Simulation summary

crystal & symmetry & system & measured & functional & remark & result \\
\hline
SiGe & P3m1, trigonal & +2% uniaxial strain along [0001] & Si0.5Ge0.5 (diamond-type random alloy, Fd-3m): highest zone-centre phonon = 490 cm⁻¹ (film, 300 K, Raman scattering) & Tersoff (force field) & without LO-TO splitting & highest phonon wavenumber at q = 0 (without LO–TO splitting) 498 cm^-1 \\
indium aluminum antimonide InAlSb$_2$ & P-4m2, tetragonal & -2.25% biaxial strain in the (001) plane & - & LDA & - & mean atomic volume 30.4 Å3/atom \\